First-principles data

## MgSiN2 [R3m, no. 160]
r²SCAN+rVV10 results
volume: 10.7 Å³ per atom

## Mg3Al2O6 [R3m, no. 160]
SevenNet-l3i5 (machine-learned potential) results
volume: 10.8 Å³ per atom

## YB6 [Pm-3m, no. 221]
LDA results
volume: 9.4 Å³ per atom

## ilmenite-type MnGeO3 [R-3]
MS2 results
largest spin moment on one atom: 4.498 μB
experiment: ordered moment = 4.6 μB (for Mn, 4.2 K, time-of-flight neutron powder diffraction)